YbCoB5O10 (P21/c): calculated and measured properties

Volume
- calculated, r2SCAN+U: 8.85 Å³/atom
- measured: 8.96 Å³/atom (diffraction)